DFT results

crystal & symmetry & case & theory & remark & result & measured \\
\hline
CsCl-type thallium bromide & - & - & GGA-PBEsol & - & G$_{H}$ 11.18 GPa; VRH-averaged elastic modulus E 29.53 GPa; elastic tensor component C$_{11}$ 43.89 GPa; elastic tensor component C$_{12}$ 19.28 GPa; elastic tensor component C$_{44}$ 10.48 GPa & shear modulus 8.8 GPa, Young's modulus 24 GPa, C11 37.6 GPa (cubic, single crystal, 298 K), C12 14.8 GPa (single crystal, 293 K, ultrasonic), C44 7.56 GPa (cubic, single crystal, 293 K) \\
ordered Sc$_{0.4}$In$_{0.2}$Al$_{0.4}$N & C2/c & - & PET-OMat-S (machine-learned potential) & - & G$_{H}$ 129.3 GPa; VRH-averaged elastic modulus E 320.1 GPa; max. Γ phonon freq. (computed cell) 668.9 cm-1; relative energy vs. the Imm2 ordering with 37% heteroatomic pairs 5.521 meV atom⁻¹; Voigt-Reuss-Hill Poisson ratio ν$_{VRH}$ 0.237; polycrystalline P-wave velocity 8.571 km s⁻¹ & - \\
Ba$_{2}$SbI & P3m1 & - & PET-OMat-S (machine-learned potential) & - & G$_{H}$ 3.73 GPa; VRH-averaged elastic modulus E 10.45 GPa; elastic tensor component C$_{11}$ 27.64 GPa; elastic tensor component C$_{12}$ 10.19 GPa; elastic tensor component C$_{13}$ 12.87 GPa; elastic tensor component C$_{33}$ 32.79 GPa & - \\
Cd3ZnS3Se & R3m & - & PET-OMat-S+D3(BJ) (machine-learned potential) & - & G$_{H}$ 19.09 GPa; VRH-averaged elastic modulus E 51.77 GPa; elastic tensor component C$_{11}$ 90.10 GPa; elastic tensor component C$_{12}$ 45.60 GPa; elastic tensor component C$_{13}$ 42.23 GPa; elastic tensor component C$_{33}$ 98.21 GPa & - \\
Nb3TaC3Si & P3m1 & - & MACE-MPA-0 (machine-learned potential) & - & G$_{H}$ 124.7 GPa; VRH-averaged elastic modulus E 322.4 GPa; elastic tensor component C$_{11}$ 424.7 GPa; elastic tensor component C$_{12}$ 176.4 GPa; elastic tensor component C$_{13}$ 199.4 GPa; elastic tensor component C$_{33}$ 334.8 GPa & - \\
palladium monosilicide & P2$_{1}$3 & - & PET-OMat-S (machine-learned potential) & - & G$_{H}$ 15.25 GPa; VRH-averaged elastic modulus E 44.12 GPa; elastic tensor component C$_{11}$ 150.3 GPa; elastic tensor component C$_{12}$ 132.3 GPa; elastic tensor component C$_{44}$ 21.69 GPa & - \\
B$_{2}$NP & P-6m2 & - & GFN1-xTB (tight binding) & doubtful: it relaxed to a cell whose proportions differ from the given one's by over 8% & G$_{H}$ 17.53 GPa; VRH-averaged elastic modulus E 49.89 GPa; elastic tensor component C$_{11}$ 401.4 GPa; elastic tensor component C$_{12}$ 393.5 GPa; elastic tensor component C$_{13}$ 12.06 GPa; elastic tensor component C$_{33}$ 30.54 GPa & - \\
HfSi$_{5}$N$_{8}$ & I-4 & - & GFN1-xTB (tight binding) & - & G$_{H}$ 66.26 GPa; VRH-averaged elastic modulus E 178.0 GPa; elastic tensor component C$_{11}$ 252.6 GPa; elastic tensor component C$_{12}$ 170.4 GPa; elastic tensor component C$_{13}$ 152.8 GPa & - \\
ordered Hg$_{0.25}$Zn$_{0.75}$Se & Cm & - & Stillinger-Weber (force field) & - & G$_{H}$ 27.29 GPa; VRH-averaged elastic modulus E 72.10 GPa; Voigt-Reuss-Hill Poisson ratio ν$_{VRH}$ 0.321; polycrystalline P-wave velocity 4.098 km s⁻¹; polycrystalline shear wave velocity 2.104 km s⁻¹; Debye characteristic temperature from elastic data 243.3 K & - \\
Au2Cu2SnSb & I4mm & - & PET-OMat-S (machine-learned potential) & - & G$_{H}$ 25.89 GPa; VRH-averaged elastic modulus E 70.77 GPa; elastic tensor component C$_{11}$ 115.4 GPa; elastic tensor component C$_{12}$ 66.06 GPa; elastic tensor component C$_{13}$ 77.20 GPa; elastic tensor component C$_{33}$ 132.3 GPa & - \\
PbZrSr$_{2}$O$_{6}$ & P4/mmm & in the Ba$_{2}$ZrPbO$_{6}$ lattice & MACE-MPA-0+D3(BJ) (machine-learned potential) & - & G$_{H}$ 64.82 GPa; VRH-averaged elastic modulus E 162.9 GPa; elastic tensor component C$_{11}$ 195.5 GPa; elastic tensor component C$_{12}$ 84.27 GPa; elastic tensor component C$_{13}$ 54.75 GPa; elastic tensor component C$_{33}$ 223.6 GPa & - \\
ordered Ga$_{0.5}$Al$_{0.5}$P & R3m & - & PET-MAD-S 1.6 (machine-learned potential) & - & G$_{H}$ 48.37 GPa; VRH-averaged elastic modulus E 120.7 GPa; elastic tensor component C$_{11}$ 153.6 GPa; elastic tensor component C$_{12}$ 47.21 GPa; elastic tensor component C$_{13}$ 37.57 GPa; elastic tensor component C$_{33}$ 164.7 GPa & - \\
Ga$_{3}$AsSb$_{2}$ & Imm2 & - & GGA-PBEsol & - & G$_{H}$ 33.55 GPa; VRH-averaged elastic modulus E 83.94 GPa; Voigt-Reuss-Hill Poisson ratio ν$_{VRH}$ 0.251; empirical-model Hv 5.066 GPa; polycrystalline P-wave velocity 4.280 km s⁻¹; polycrystalline shear wave velocity 2.468 km s⁻¹ & - \\
CuAu-ordered GaP$_{0.5}$As$_{0.5}$ & - & - & DFT-LDA & - & G$_{H}$ 49.60 GPa; VRH-averaged elastic modulus E 123.1 GPa; elastic tensor component C$_{11}$ 154.2 GPa; elastic tensor component C$_{12}$ 28.01 GPa; elastic tensor component C$_{13}$ 55.97 GPa & - \\
Al$_{3}$PAsSb & Cm & - & GGA-PBE & - & G$_{H}$ 38.56 GPa; VRH-averaged elastic modulus E 96.38 GPa & - \\
MgGeSSe & R3m & - & GGA-PBE & - & G$_{H}$ 29.81 GPa; VRH-averaged elastic modulus E 76.00 GPa; elastic tensor component C$_{11}$ 105.8 GPa; elastic tensor component C$_{12}$ 37.85 GPa; elastic tensor component C$_{13}$ 33.30 GPa & - \\
NaInW2O8 & I-4 & - & PET-MAD-S 1.6 (machine-learned potential) & - & G$_{H}$ 21.89 GPa; VRH-averaged elastic modulus E 61.14 GPa; elastic tensor component C$_{11}$ 165.8 GPa; elastic tensor component C$_{12}$ 81.52 GPa; elastic tensor component C$_{13}$ 65.84 GPa; elastic tensor component C$_{33}$ 134.6 GPa & - \\
CoCu & P-6m2 & - & MEAM (force field) & - & G$_{H}$ 63.60 GPa; VRH-averaged elastic modulus E 172.3 GPa; elastic tensor component C$_{11}$ 297.4 GPa; elastic tensor component C$_{12}$ 152.3 GPa; elastic tensor component C$_{13}$ 146.6 GPa; elastic tensor component C$_{33}$ 287.8 GPa & - \\
FeRuSr$_{2}$O$_{6}$ & Fm-3m & - & r2SCAN meta-GGA & - & G$_{H}$ 93.40 GPa; VRH-averaged elastic modulus E 236.9 GPa; elastic tensor component C$_{11}$ 295.9 GPa; elastic tensor component C$_{12}$ 107.6 GPa; elastic tensor component C$_{44}$ 92.88 GPa; maximum local spin moment 3.854 Bohr magnetons & - \\
ZnSn$_{2}$SeTe$_{2}$ & P-3m1 & - & PET-OMAD-S (machine-learned potential) & - & G$_{H}$ 16.44 GPa; VRH-averaged elastic modulus E 44.59 GPa; elastic tensor component C$_{11}$ 70.28 GPa; elastic tensor component C$_{12}$ 41.67 GPa; elastic tensor component C$_{13}$ 42.85 GPa; elastic tensor component C$_{33}$ 70.75 GPa & - \\
Nb$_{4}$Ta$_{3}$P$_{7}$ & C2/m & - & MACE-MPA-0 (machine-learned potential) & - & G$_{H}$ 74.91 GPa; VRH-averaged elastic modulus E 197.0 GPa; Voigt-Reuss-Hill Poisson ratio ν$_{VRH}$ 0.315; polycrystalline P-wave velocity 5.692 km s⁻¹; polycrystalline shear wave velocity 2.961 km s⁻¹; Debye characteristic temperature from elastic data 393.9 K & - \\
InAg$_{5}$AsO$_{6}$ & P312 & - & SevenNet-0 (machine-learned potential) & - & G$_{H}$ 29.19 GPa; VRH-averaged elastic modulus E 80.69 GPa; elastic tensor component C$_{11}$ 162.9 GPa; elastic tensor component C$_{12}$ 91.91 GPa; elastic tensor component C$_{13}$ 80.97 GPa; elastic tensor component C$_{33}$ 196.6 GPa & - \\
trigonal Se & P3221 & - & GGA-PBEsol & - & G$_{H}$ 19.78 GPa; VRH-averaged elastic modulus E 48.40 GPa; elastic tensor component C$_{11}$ 37.27 GPa; elastic tensor component C$_{12}$ 10.39 GPa; elastic tensor component C$_{13}$ 28.87 GPa & shear modulus 9 GPa, Young's modulus 24 GPa, C11 18.7 GPa (hexagonal, single crystal, 300 K), C12 7.1 GPa (hexagonal, single crystal, 300 K), C13 20.2 GPa (at room temperature, on a single crystal) \\
ordered ZnSe$_{0.5}$Te$_{0.5}$ & R-3m & - & MACE-MPA-0 (machine-learned potential) & - & G$_{H}$ 27.90 GPa; VRH-averaged elastic modulus E 72.24 GPa; elastic tensor component C$_{11}$ 93.02 GPa; elastic tensor component C$_{12}$ 40.08 GPa; elastic tensor component C$_{13}$ 40.38 GPa; elastic tensor component C$_{33}$ 100.0 GPa & - \\